Within PBEsol, Co2PdNi (Cmmm) is found to have a magnetic moment per atom of 1.13 μ_B/atom.

tetragonal Ba2Zr6BCl17 (I4/m, #87) (at p = 0.5 GPa) was studied in PBE0@PBE, where its calculated lowest direct band-gap energy E_dir equals 2.452 eV.

Within MACE-MPA-0 (machine-learned potential), hexagonal InScO2 (P63/mmc, #194) is found to have a c44 of 29.81 GPa.

RuPdZnPb (P4mm) (+0.8% biaxial strain in the (001) plane) was studied in PET-MAD-S 1.6 (machine-learned potential) (remark: without LO-TO splitting), where its highest phonon wavenumber at q = 0 (without LO–TO splitting) equals 185 cm^-1.

rhombohedral YLaAl2O6 (R3, #146) was studied in PBEsol, where its hole eff. mass (directional harmonic avg.) equals 1.922 m_0.

Within rSCAN, hexagonal WReTe4 (P-6m2, #187) (at p = 1 GPa) is found to have a spin polarization ratio near the Fermi energy of 81.68 % and a highest spin magnetic moment among all atomic sites of 0.898 μ_B.

Within PBE, cubic SrHg (Pm-3m, #221) is found to have an electronic density of states near the Fermi level (within about 0.2 eV) of 0.658 states/eV per atom, a Fermi-surface average of v_F of 6.136 10⁵ m/s, a modulus of rigidity (Hill average) of 15.15 GPa, a Hill-averaged Young's modulus of 38.44 GPa, a c11 of 44.20 GPa and a c12 of 19.48 GPa.

rhombohedral MgCd2ZnS4 (R3m, #160) was studied in HSE06, where its calculated lowest direct band-gap energy E_dir equals 2.679 eV.

Within PBEsol, monoclinic TaNbAsP (Cm, #8) is found to have a cell length a of 11.94 Å, a cell length b of 3.363 Å, a unit-cell edge length c of 10.16 Å, a density of 9.669 g/cm3, a ⟨d_NN⟩ of 2.535 Å and a cell angle beta (conventional cell) of 106.4 deg.

As measured, Tl4PbTe3 (I4/mcm) has a volume of 31.96 Å³/atom (diffraction). Within PET-OMAD-S (machine-learned potential), tetragonal Tl4PbTe3 (I4/mcm, #140) is found to have a mean atomic volume of 31.2 A^3/atom.

cubic Sr2TiLaO6 (Fm-3m, #225) was studied in r2SCAN+rVV10, where its electronic density of states near the Fermi level (within about 0.2 eV) equals 0.761 states/eV per atom.

monoclinic TaVO5 (P21/m, #11) (at p = 4.5 GPa) was studied in r²SCAN (remark: doubtful), where its electron effective mass m* equals 4.11 m_0.

Within PBE, monoclinic Co3Ni2Si10 (C2/m, #12) ((001)-plane biaxial strain: -1.2%) is found to have a mean atomic volume of 12.8 A^3/atom.

Within LAK, tetragonal FeGa3 (P42/mnm, #136) ((001)-plane biaxial strain: -1.2%) is found to have an electron effective mass m* of 0.92 m_0.

tetragonal Nb4N3 ((001)-plane biaxial strain: -0.8%) was studied in LDA, where its ε_⊥ (normal to the (001) plane) equals 0.347 %.

Within PBE, Co6SnGeSi (P-6) is found to have a magnetic moment per atom of 0.55 μ_B/atom.